First-principles data

Formula; Symmetry; System; Method; Remark; Result; measured
N2VW; P-62m; -; vdW-DF-cx; doubtful: it includes the strain energy of another functional's geometry; E_f -1.15 eV per atom; -
wurtzite CdSe; P63mc; -1% biaxial strain in the (10-10) plane; HSE06; -; average volume per atom 28.7 Å^3/atom; unstrained CdSe (P63mc): volume = 28.05 Å³/atom (diffraction)